First-principles data

Crystal  Symmetry  measured  Theory  Calculated bandgap [eV]
LaMnCuGa2  I-4m2  -  r2SCAN  0.00
TlHgCl3  Pm-3m  TlHgCl3 (Pnma): band gap = 2.74 eV (single crystal, 292 K, optical absorption edge)  HSE06  0.52